Calculated properties

Q: What does r²SCAN give for Cd2SSe in I-42d?
A: The lowest optical phonon at the zone centre (negative if imaginary) is 46.43 cm⁻¹, the mean lattice thermal conductivity at 300 K is 8.557 W/(m K), the lattice thermal conductivity across the c axis at 300 K is 8.319 W/(m K), the lattice thermal conductivity along the c axis at 300 K is 9.033 W/(m K) and the mean lattice thermal conductivity at 300 K with a single isotope of each element is 8.844 W/(m K).

Q: What does r2SCAN+D3(BJ) give for monoclinic In2SeS in Cm?
A: The volume is 25.4 Å³ per atom.

Q: What does DD-RSH-CAM give for trigonal KCaBiI6 in P312 ((0001) in-plane biaxial strain of +1.6%, no out-of-plane cell relaxation)?
A: The calculated band gap is 4.58 eV.

Task: estimate the PBEsol result for orthorhombic DyYTi4Co4 in Cmmm.
Answer: density of states within about 0.4 eV of the Fermi level 1.312 states/eV per atom, spin polarisation near the Fermi level -35.57 %, largest spin moment on one atom 4.783 μB and energy of mixing from YTi2Co2 and DyTi2Co2 in the I4/mmm structure 0.061 meV/atom

Measurements on InN (F-43m) find a highest zone-centre phonon of 457 cm⁻¹ (film, Raman scattering).
Task: estimate the r²SCAN result for rock-salt InN in Fm-3m (+2.25% shear strain between [110] and [001]) (remark: without LO-TO splitting).
Answer: top optical phonon 283 cm⁻¹

Q: What does HSE06 give for tetragonal Sr4CoAu in P4/mmm?
A: The density of states within about 0.4 eV of the Fermi level is 0.792 states/eV per atom and the largest spin moment on one atom is 2.063 μB.

Task: estimate the r2SCAN+rVV10 result for tetragonal PdNi2In in P4/mmm.
Answer: density of states within about 0.2 eV of the Fermi level 0.709 states/eV per atom, mean Fermi velocity 3.133 10⁵ m/s, spin polarisation near the Fermi level -66.64 % and largest spin moment on one atom 0.442 μB

Q: What does PET-OMat-S (machine-learned potential) give for cubic IrRh7 in Fm-3m?
A: The energy of formation is -0.01 eV per atom.

Q: What does HSE06 give for rhombohedral Ba2GaAl in R3m ((0001) biaxial strain, ε = +3%)?
A: The volume is 43.1 Å³ per atom.

Q: What does r²SCAN give for orthorhombic MnFe2Ge3 in Cmmm?
A: The volume is 14.8 Å³ per atom.

Q: What does PBEsol give for tetragonal K3InI4 in I4/mmm (+3% strain along [100], no Poisson relaxation)?
A: The energy relative to the unstrained cell is 3.439 meV/atom and the uniaxial stress, positive in tension is 0.811 GPa.

Task: estimate the PBEsol result for cubic Cr2Co in Fd-3m ((111) biaxial strain, ε = -1%).
Answer: volume 11.0 Å³ per atom